According to EV93, wurtzite-stannite Cu2HgSiSe4 has a median optical transition energy E_med of 3.764 eV.
According to rVV10, PbH3BCl5NSi (P2_1/m) has a mean atomic volume of 21.0 A^3/atom.
At the HSEsol level, Cs2CrF4 (I4/mmm) (remark: not the ground state) shows a computed E_g of 3.22 eV.
Measurements on Ba2WCuO6 (I4/m) find a volume of 13.37 Å³/atom (diffraction). At the DFT (r2SCAN) level, Ba2WCuO6 (I4/mmm) shows a mean atomic volume of 13.5 A^3/atom.
According to DFT (PBEsol), FeCo9Ni2 (P3m1) has a DOS within ~0.4 eV of E_F of 1.022 states/eV per atom, a near-E_F spin polarization of -46.20 %, a Hill shear modulus of 107.4 GPa, a modulus of elasticity (Hill average) of 279.4 GPa, an elastic stiffness coefficient c11 of 394.1 GPa and an elastic stiffness coefficient c12 of 189.6 GPa.
At the DFT (PBEsol) level, Nb3Pd2 (I4/mmm) shows a mean atomic volume of 16.1 A^3/atom.
At the hybrid DFT (HSE06) level, FeCuP2O6 (R3) shows a magnetic moment per atom of 0.50 μB/atom.
According to DFT (r2SCAN), Na6H2ClF3 (Cm) has a mean atomic volume of 14.4 A^3/atom.
According to DFT (PBEsol), LaCuAl4Ge2 (R-3m) (remark: without LO-TO splitting) has a maximum zone-center phonon frequency (no LO-TO splitting) of 303 1/cm.
At the vdW-DF-cx level, CdSn3Zn2O6 (Cmm2) shows a computed E_g of 0.00 eV.
According to hybrid DFT (HSE06), CaRuPb2O6 (R-3) (R-3 atomic arrangement with 50% mixed pairs) has a maximum atom-resolved spin moment of 1.722 μB.
According to optPBE-vdW, RuNiCu5Al (Pmm2) (at 8 GPa) has a mean atomic volume of 11.9 A^3/atom.